Simulation summary

[r2SCAN+rVV10] Cu3Au-type TiPt3: volume = 15 Å³/atom [measured: volume = 14.80 Å³/atom (diffraction)]
[optB86b-vdW] BaSrPdAl (R3m): volume = 35 Å³/atom
[optPBE-vdW] C2BiSbO6 (R3m): volume = 14 Å³/atom
[HSE06] CuAg2O (C2/m): volume = 14 Å³/atom
[PBEsol] cubic Ba2ZnGe (Fm-3m, #225): volume = 32 Å³/atom
[PBEsol] trigonal magnesium orthosilicate (Mg2SiO4) (P-3m1, #164), biaxially strained by +1.5% in the (0001) plane: volume = 11 Å³/atom [measured: unstrained Mg2SiO4 (Pnma): volume = 10.37 Å³/atom (diffraction)]
[PBEsol] Zn3MoO6 (R3), -2% biaxial strain in the (0001) plane: volume = 10 Å³/atom
[MACE-MPA-0 (machine-learned potential)] cubic BeZn3Te4 (P-43m, #215), biaxially strained by -3% in the (001) plane: volume = 27 Å³/atom